Computed values

| formula | space group | system | method | remark | result | experiment |
|---|---|---|---|---|---|---|
| AlCu₂O₄Sc | P-6m2 | +1.5% biaxial strain parallel to (11-20) | GGA-PBEsol | doubtful | direction-averaged hole mass m_h (harmonic mean) 1.575 m₀ | - |
| GeSi11 | P-4m2 | +1.2% biaxial strain in the (001) plane | DFT-LDA | doubtful: the gap is so narrow that the bands may be inverted | direction-averaged hole mass m_h (harmonic mean) 0.212 m₀ | - |
| Ga₄Se₃Te | P3m1 | ε_[0001] = +0.5%, uniaxial | PBE+D3(BJ) | - | direction-averaged hole mass m_h (harmonic mean) 0.157 m₀ | - |
| strontium selenide | Fm-3m | sheared by +1.2% between the [001] and [110] axes | DFT-LDA | - | direction-averaged hole mass m_h (harmonic mean) 0.379 m₀; elastic strain energy 0.281 meV/atom; shearing stress (τ) 0.265 GPa | - |
| AsI3 | R-3 | +1.6% uniaxial strain along [1-100], other dimensions held | PBEsol+D3(BJ) | doubtful | direction-averaged hole mass m_h (harmonic mean) 1.307 m₀ | - |
| strontium titanate | Amm2 | - | SCAN | doubtful | direction-averaged hole mass m_h (harmonic mean) 1.156 m₀ | - |
| alpha-cesium lead bromide | - | - | GGA-PBEsol | - | direction-averaged hole mass m_h (harmonic mean) 0.138 m₀ | CsPbBr3 (Pnma): hole mass = 0.26 m_e (angle-resolved photoelectron spectroscopy) |
| AlGa₃In₄N₈ | Pm | - | GGA-PBE | - | direction-averaged hole mass m_h (harmonic mean) 0.202 m₀ | - |
| cubic rubidium cadmium fluoride | Pm-3m | - | GGA-PBE | doubtful | direction-averaged hole mass m_h (harmonic mean) 1.071 m₀ | - |
| GeO₈Si₃ | P3 | ε_[0001] = -0.8%, uniaxial | GGA-PBEsol | - | direction-averaged hole mass m_h (harmonic mean) 1.889 m₀; elastic strain energy 0.652 meV/atom; uniaxial stress (+ tensile, − compressive) -1.558 GPa | - |
| cubic perovskite sodium tantalate | - | sheared by +1.5% between the [110] and [001] axes | vdW-DF-C09 | - | direction-averaged hole mass m_h (harmonic mean) 1.587 m₀; elastic strain energy 0.711 meV/atom; shearing stress (τ) 1.227 GPa | - |
| Ga5PAs4 | I-4 | - | GGA-PBE | - | direction-averaged hole mass m_h (harmonic mean) 0.071 m₀ | - |
| matlockite (PbFCl) | P4/nmm | - | WC | - | direction-averaged hole mass m_h (harmonic mean) 1.526 m₀ | - |
| rutile-type calcium bromide | - | uniaxial [110] strain of +2%, laterally clamped | GGA-PBE | - | direction-averaged hole mass m_h (harmonic mean) 1.832 m₀; elastic strain energy 1.886 meV/atom; uniaxial stress (+ tensile, − compressive) 0.945 GPa | - |
| Ba₂O₆ScTa | Pmm2 | -2% biaxial strain parallel to (010) | GGA-PBEsol | doubtful | direction-averaged hole mass m_h (harmonic mean) 1.602 m₀ | - |
| O₄Pb₃Zn | P4mm | - | PBE+D3(BJ) | - | direction-averaged hole mass m_h (harmonic mean) 1.932 m₀ | - |
| CdS₂Se₂Zn₃ | Cmm2 | - | GGA-PBE | - | direction-averaged hole mass m_h (harmonic mean) 0.279 m₀ | - |
| HfO₆Pb₂Ti | P4/mmm | - | GGA-PBEsol | - | direction-averaged hole mass m_h (harmonic mean) 0.431 m₀ | - |
| Al₆AsN₅ | R32 | - | r2SCAN+rVV10 | - | direction-averaged hole mass m_h (harmonic mean) 0.369 m₀ | - |
| tetragonal barium titanate | - | uniaxial [001] strain of +1.6%, laterally clamped | r²SCAN | doubtful | direction-averaged hole mass m_h (harmonic mean) 1.307 m₀ | - |
| Cl₃K₅Se | P-62m | - | revPBE | doubtful | direction-averaged hole mass m_h (harmonic mean) 1.510 m₀ | - |
| Zn4Hg2SeSTe4 | C2 | - | r²SCAN | - | direction-averaged hole mass m_h (harmonic mean) 0.166 m₀ | - |
| KLiS₂ | P3m1 | - | PBE+D3 | - | direction-averaged hole mass m_h (harmonic mean) 1.161 m₀ | - |
| SnGe3O8 | Immm | +1.6% uniaxial strain along [010] | GLLB-SC | - | direction-averaged hole mass m_h (harmonic mean) 1.561 m₀ | - |
| yttrium orthoaluminate | R32 | - | optB88-vdW | doubtful | direction-averaged hole mass m_h (harmonic mean) 1.764 m₀ | - |
| thortveitite-type indium germanate | C2/m | sheared by +3.6% between the [100] and [010] axes | GGA-PBEsol | - | direction-averaged hole mass m_h (harmonic mean) 1.188 m₀; elastic strain energy 2.533 meV/atom; shearing stress (τ) 1.740 GPa | - |
| TiSiC2 | P3m1 | +2% biaxial strain in the (0001) plane | GGA-PBEsol | - | direction-averaged hole mass m_h (harmonic mean) 4.139 m₀; elastic strain energy 10.34 meV/atom; average in-plane stress (σ_xx + σ_yy)/2 (tensile > 0) 7.098 GPa | - |
| PbSrHf2O6 | Pmm2 | +1.5% shear strain between [010] and [100] | GGA-PBE | doubtful | direction-averaged hole mass m_h (harmonic mean) 1.784 m₀ | - |
| GeBiInS4 | - | sheet | DFT-LDA | - | direction-averaged hole mass m_h (harmonic mean) 0.649 m₀ | - |
| Na3As-type sodium antimonide | - | +1.5% biaxial strain parallel to (0001) | r²SCAN | - | direction-averaged hole mass m_h (harmonic mean) 0.337 m₀; elastic strain energy 2.383 meV/atom; average in-plane stress (σ_xx + σ_yy)/2 (tensile > 0) 0.843 GPa | - |
| Ga2Al3P2As3 | R3m | +3% uniaxial strain along [1-100] | DFT-LDA | - | direction-averaged hole mass m_h (harmonic mean) 0.190 m₀ | - |
| Cd₃MgS₄ | R3m | ε_[0001] = +0.8%, uniaxial | GGA-PBE | doubtful: the differences between the cells may be largely numerical noise or rounding | direction-averaged hole mass m_h (harmonic mean) 0.419 m₀ | - |